1. FeLa2BiO6 (R-3), -0.8% uniaxial strain along [1-100]: DFT (PBEsol) max. atomic spin moment m<sub>s</sub> 3.742 Bohr magnetons, elastic strain energy 0.421 meV/atom, uniaxial stress σ (positive in tension) -1.137 GPa
2. Co<sub>2</sub>PCl (P3m1, #156): DFT (PBEsol) max. atomic spin moment m<sub>s</sub> 1.780 Bohr magnetons
3. HFeO<sub>2</sub> (C2/c, #15): hybrid DFT (HSE06) max. atomic spin moment m<sub>s</sub> 4.164 Bohr magnetons [expt.: HFeO2 (Pnma): ordered moment = 4.45 μB (for Fe, at 15 K, by neutron diffraction, on a powder)]
4. Cr<sub>2</sub>TlKF<sub>6</sub> (Fm-3m, #225), (001) plane strained biaxially by +2%: DFT (LDA) max. atomic spin moment m<sub>s</sub> 3.131 Bohr magnetons
5. Na4RuIrO6 (C2): WC max. atomic spin moment m<sub>s</sub> 1.167 Bohr magnetons
6. AuFe<sub>6</sub>Eu<sub>12</sub> (Im-3, #204): PBE+U max. atomic spin moment m<sub>s</sub> 6.830 Bohr magnetons
7. VAsCl (Amm2, #38), (100) plane strained biaxially by -4.5%: PBE+D3(BJ) (remark: doubtful) max. atomic spin moment m<sub>s</sub> 0.321 Bohr magnetons
8. Al<sub>4</sub>Cu<sub>3</sub>Ti<sub>7</sub> (P4mm, #99), ε<sub>biax</sub> = -3% in the (001) plane, all other strains zero: DFT (PBE) (remark: doubtful) max. atomic spin moment m<sub>s</sub> 0.030 Bohr magnetons, elastic strain energy 23.26 meV/atom
9. Sr2RuFeO6 (P4/mmm), +1.5% uniaxial strain along [110]: HSEsol max. atomic spin moment m<sub>s</sub> 3.969 Bohr magnetons
10. FeNaO<sub>2</sub> (C2/m, #12), ε<sub>biax</sub> = +2% in the (001) plane, all other strains zero: AM05 max. atomic spin moment m<sub>s</sub> 3.650 Bohr magnetons, elastic strain energy 8.159 meV/atom, half-trace of the in-plane stress tensor (compression negative) 5.848 GPa [expt.: unstrained FeNaO2 (β, Pna21): ordered moment = 4.2 μB (for Fe, 290 K)]
11. V<sub>5</sub>BO<sub>9</sub> (Cmc2<sub>1</sub>, #36): DFT (r2SCAN) max. atomic spin moment m<sub>s</sub> 1.940 Bohr magnetons
12. cubic MnRb<sub>2</sub>F<sub>6</sub>, (111) plane strained biaxially by -1.6%: optB88-vdW+U max. atomic spin moment m<sub>s</sub> 2.902 Bohr magnetons
13. VSe (Cmcm): HSEsol max. atomic spin moment m<sub>s</sub> 2.357 Bohr magnetons
14. molysite (FeCl3) (R-3): LDA+U max. atomic spin moment m<sub>s</sub> 4.040 Bohr magnetons [expt.: ordered moment = 4.3 μB (for Fe, 4.2 K, neutron diffraction)]
15. CrNiAg<sub>2</sub>F<sub>7</sub> (Imma, #74): PBE+U max. atomic spin moment m<sub>s</sub> 2.930 Bohr magnetons
16. Gd5AgS8 (I-4): PBE+U max. atomic spin moment m<sub>s</sub> 6.870 Bohr magnetons
17. Nb<sub>2</sub>FeMg<sub>2</sub>O<sub>8</sub> (C2/c, #15): DFT (r2SCAN) max. atomic spin moment m<sub>s</sub> 3.660 Bohr magnetons
18. SnVO<sub>4</sub> (Cmmm, #65): LAK max. atomic spin moment m<sub>s</sub> 1.026 Bohr magnetons
19. Os<sub>2</sub>LiK<sub>2</sub>O<sub>6</sub> (R-3, #148), uniaxial strain ε = -1.6% along [0001]: DFT (PBE) max. atomic spin moment m<sub>s</sub> 0.371 Bohr magnetons, elastic strain energy 1.492 meV/atom, uniaxial stress σ (positive in tension) -1.798 GPa
20. NiHgCl<sub>4</sub>, free-standing 2D crystal: DFT (PBEsol) max. atomic spin moment m<sub>s</sub> 1.423 Bohr magnetons
21. ZrCrO<sub>3</sub> (Pnma, #62): DFT (LDA) (remark: not the ground state) max. atomic spin moment m<sub>s</sub> 2.952 Bohr magnetons
22. MnCr<sub>4</sub>O<sub>10</sub> (C2/m, #12): PBE+U max. atomic spin moment m<sub>s</sub> 3.520 Bohr magnetons
23. VAgCaO<sub>4</sub> (Cmcm, #63): DFT (r2SCAN) max. atomic spin moment m<sub>s</sub> 0.000 Bohr magnetons
24. Cr<sub>2</sub>Ti<sub>4</sub>Li<sub>3</sub>O<sub>13</sub> (C2/m, #12): PBE+U max. atomic spin moment m<sub>s</sub> 2.640 Bohr magnetons